Simulation summary

r²SCAN run on MnPd5Sb (No. 123) finished: magnetic moment = 0.65 μB per atom
r²SCAN run on Cs4RbCd3F12 (No. 229) finished: saturation magnetisation μ_0M_s = 0.030 T, spin polarization P at the Fermi energy = -96 %
r²SCAN run on BaUTiO6 (No. 14) finished: calculated lowest direct energy gap with spin–orbit effects = 2.03 eV
r2SCAN+rVV10 run on V2PTe2 (No. 166) finished: average Bader charge of V = 1.18 e, average Bader charge of P = -1.40 e, average Bader charge of Te = -0.48 e
r²SCAN run on Zr2Cr3Mn (No. 12) finished: zirconium 4d occupation number per atom = 3.1, band center ε_4d − EF of occupied Zr states = -1.70 eV, chromium 3d occupation number per atom = 5.0, band center ε_3d − EF of occupied Cr states = -1.93 eV, manganese 3d occupation number per atom = 5.6, band center ε_3d − EF of occupied Mn states = -2.65 eV
r2SCAN+rVV10 run on Ba3GaAs3 (No. 62) finished: atomic volume = 32.4 Å³ per atom [experiment: volume 32.41 Å³/atom (200 K, diffraction)]
r²SCAN run on HfCo4Ir (F-43m) finished: Hf 5d partial density of states at the Fermi level per eV per Hf atom = 0.68, Co 3d partial density of states at the Fermi level per eV per Co atom = 0.70, Ir 5d partial density of states at the Fermi level per eV per Ir atom = 0.39
r2SCAN+rVV10 run on NaLa2AgSe4 (No. 10) finished: electron effective mass m* = 0.74 mₑ
r2SCAN+rVV10 shifted to the HSE06 gap run on KNaCd2Br6 (R3) finished: long-wavelength refractive index = 1.90, high-frequency dielectric constant = 3.60, real part of the complex refractive index at 589 nm = 1.96, long-wavelength refractive-index anisotropy = 0.003, birefringence Δn at 589 nm = 0.002, νd = 17
r²SCAN run on Li2CuZnF8 (Cmmm) finished: distance between the nearest copper and fluorine atoms = 1.82 Å, distance between the nearest zinc and fluorine atoms = 1.86 Å, distance between the nearest lithium and fluorine atoms = 1.96 Å
r2SCAN+rVV10 run on AgScZrSe4 (No. 74) finished: VB1–VB2 splitting = 0.00 eV
r²SCAN run on RbBeUS4 (No. 11) finished: VB1–VB2 splitting in the spin channel of the VBM = 0.15 eV